formula  symmetry  case  theory  remark  result  experiment
RuCoSi4  P4/mmm  -  PET-OMat-S (machine-learned potential)  -  lowest ω_opt(Γ) (< 0 if imaginary) 144.7 cm⁻¹  -
Fe₄Cr₃LuO₁₂  C2/m, No. 12  -  PBE+U  -  magnetic moment per atom 0.1 Bohr magnetons per atom  -
Hf₄PbSrBa₂O₁₂  I4/mmm, No. 139  under uniaxial strain of -1.6% in the [100] direction  PET-OMat-S (machine-learned potential)  -  elastic strain energy 2.716 meV per atom; uniaxial tensile stress (negative in compression) -3.761 GPa  -
SrTiO3  P4mm  at 15 GPa  PBEsol  doubtful  static εr 134  SrTiO3 (Pm-3m): static permittivity = 316.3 (at room temperature, by microwave cavity resonance, on a single crystal)
CdI2-type FeBr₂  P3̄m1, No. 164  -  rev-vdW-DF2  -  theoretical density 4.930 g/cm^3; average nearest-neighbor distance 2.602 Å; lattice parameter a 3.674 Å; unit-cell edge length c 6.214 Å; mean distance d_avg of the 3 nearest atoms from the Br site 2.602 Å  density = 4.636 g/cm³ (298 K), a = 3.772 Å (CdI2 type)
stishovite (SiO2)  P42/mnm  -  PBE  -  atomic volume 8 Å³ per atom  volume = 7.79 Å³/atom (diffraction)
AlGa₂N₃  P3̄m1, No. 164  at 8 GPa  LDA  -  computed band gap Eg 1.6 eV  AlGa2N3 (alloy, P63mc): band gap = 4.09 eV (film, photoluminescence peak)
TiBaF₆  R3̄, No. 148  constrained to the BaSnF₆ lattice  PBE  -  computed direct gap Eg,dir 4.838 eV  -
zinc-blende BP  -  -  PBE+D3(BJ)  -  energy relative to wurtzite -12.71 meV per atom  -
Nb₆TaN₇  R3̄, No. 148  -  r2SCAN+SOC  doubtful: it includes the strain energy of another functional's geometry  formation energy per atom -1.1 eV per atom  -
Ti₂CSn MAX phase  -  -  r2SCAN  -  atomic volume 15 Å³ per atom  -
InNiLi₂F₇  Imma, No. 74  -  PBE+U  -  atomic volume 13 Å³ per atom  -